DFT results

Calculations on quartz (silica) (P3221) with vdW-DF-C09 yield a formation enthalpy of -2.77 eV atom⁻¹. Experimentally, it has a formation enthalpy of -910.94 kJ/mol, or -3.1471 eV/atom (alpha, 298 K). Calculations on NbReSTe3 (P3m1) with PET-OMat-S (machine-learned potential) (remark: doubtful: it includes the strain energy of another functional's geometry) yield a formation enthalpy of -0.20 eV atom⁻¹. Calculations on SrIn3 (P63/mmc) with r2SCAN (remark: doubtful: it includes the strain energy of another functional's geometry) yield a formation enthalpy of -0.42 eV atom⁻¹. Calculations on ordered Hf0.5Ti0.5O2 (I-4m2) with PBE yield a formation enthalpy of -3.30 eV atom⁻¹. As measured, HfTiO4 (orthorhombic alpha-PbO2 type, disordered, Pbcn) has a formation enthalpy of -2034 kJ/mol (powder, 298 K, oxide-melt solution calorimetry with tabulated oxide enthalpies). Calculations on P2Se5 (Fdd2) with PBEsol yield a formation enthalpy of 0.13 eV atom⁻¹. Calculations on Ge2SbGaTe5 (P3m1) with rev-vdW-DF2 yield a formation enthalpy of -0.12 eV atom⁻¹. Calculations on GaS (F-43m) with vdW-DF-cx yield a formation enthalpy of -0.33 eV atom⁻¹. In experiments on GaS (P63/mmc), the formation enthalpy is -196 kJ/mol. With r2SCAN, we obtain for CuAgLa (P-6m2) (remark: doubtful: it includes the strain energy of another functional's geometry) a formation enthalpy of -0.23 eV atom⁻¹. Calculations on Ca3V2O7 (Cmc21) with PBE+U yield a formation enthalpy of -3.01 eV atom⁻¹. With PBE, we obtain for HfSi2N4 (I-42d) (remark: doubtful) a formation enthalpy of -1.06 eV atom⁻¹. With PBEsol, we obtain for 2H-silicon carbide (started as wurtzite) a formation enthalpy of -0.27 eV atom⁻¹. Experimentally, SiC (cubic, beta, F-43m) has a formation enthalpy of -65.3 kJ/mol (298.15 K). With r2SCAN, we obtain for CdK2Se2O6 (R-3m) a formation enthalpy of -1.44 eV atom⁻¹. With PET-OMat-S (machine-learned potential), we obtain for SnAu3 (Pm-3m) a formation enthalpy of -0.02 eV atom⁻¹. With PBE, we obtain for Ga6Ti2C (Fm-3m) (remark: doubtful: it includes the strain energy of another functional's geometry) a formation enthalpy of 0.28 eV atom⁻¹. With rev-vdW-DF2, we obtain for CdSSe4 (Pmn21) a formation enthalpy of 0.03 eV atom⁻¹. Calculations on FeMnCaAs2 (I-4m2) with PBE (remark: doubtful: it includes the strain energy of another functional's geometry) yield a formation enthalpy of -0.49 eV atom⁻¹.